formula, space group, case, method, remark, result, experiment
ordered PtS0.75SeTe0.25, Cm, -, SCAN0, doubtful, theoretical widest gap in the density of states around EF 0.986 eV; theoretical highest occupied to lowest unoccupied eigenvalue gap 0.986 eV, -
Na2H4AlO4Cl, P4/nmm, "F_{O} defect, 1/16 substitution", BLYP, -, theoretical widest gap in the density of states around EF 4.475 eV; theoretical highest occupied to lowest unoccupied eigenvalue gap 0.000 eV, -
FrAu2As, P2_1/m, -, DFT (r2SCAN), -, theoretical widest gap in the density of states around EF 1.066 eV; theoretical highest occupied to lowest unoccupied eigenvalue gap 1.066 eV, -
CaSnS2, P4/nmm, -, DSH, "doubtful: the k-points may have missed a band edge, or a crossing of bands", theoretical widest gap in the density of states around EF 0.854 eV; theoretical highest occupied to lowest unoccupied eigenvalue gap 0.854 eV, -
hexagonal Gd2O3, -, "Nb_{Gd} defect, 1/12 substitution", hybrid DFT (HSE06), doubtful, theoretical widest gap in the density of states around EF 3.529 eV; theoretical highest occupied to lowest unoccupied eigenvalue gap 1.514 eV; total spin magnetic moment of the cell 75 μB; maximum spin magnetic moment on a single atom 6.843 μB, undoped Gd2O3 (Ia-3): band gap = 5.3 eV (approximate)
B2NP, R3m, "neutral B vacancy (site 1 of 4), 32-atom cell", hybrid DFT (HSE06), -, theoretical widest gap in the density of states around EF 0.566 eV; theoretical highest occupied to lowest unoccupied eigenvalue gap 0.000 eV, -
ScInGaN3, Cm, -, hybrid DFT (HSE06), -, theoretical widest gap in the density of states around EF 2.449 eV; theoretical highest occupied to lowest unoccupied eigenvalue gap 2.449 eV, -
Ga6N3P2As, C222, "Si_{P} defect, 1/4 substitution", RS-DDH, "doubtful: the moment doesn't fit the electron count, so bands are partly filled on this k-mesh", theoretical widest gap in the density of states around EF 0.325 eV; theoretical highest occupied to lowest unoccupied eigenvalue gap 0.000 eV; total spin magnetic moment of the cell 0.750 μB; maximum spin magnetic moment on a single atom 0.143 μB, -
Sr4HfO6, R-3c, "V_{Sr}^0 defect (6-fold site), 44-site supercell", AM05, -, theoretical widest gap in the density of states around EF 3.892 eV; theoretical highest occupied to lowest unoccupied eigenvalue gap 0.000 eV, -
Cd7S3SeTe3, R3m, "neutral Te vacancy (site 1 of 3), 42-atom cell", HSE12, -, theoretical widest gap in the density of states around EF 0.812 eV; theoretical highest occupied to lowest unoccupied eigenvalue gap 0.812 eV, -
BaTiO3, Amm2, "Sn_{Ti} defect, 1/8 substitution", hybrid DFT (HSE06), -, theoretical widest gap in the density of states around EF 3.919 eV; theoretical highest occupied to lowest unoccupied eigenvalue gap 3.919 eV, "BaTiO3 (perovskite): band gap = 3.2 eV (approximate, undoped)"
delafossite CuGaO2, R-3m, -, evGW@r2SCAN, -, theoretical widest gap in the density of states around EF 2.778 eV; theoretical highest occupied to lowest unoccupied eigenvalue gap 2.778 eV, "band gap = 2.55 eV (powder, optical absorption)"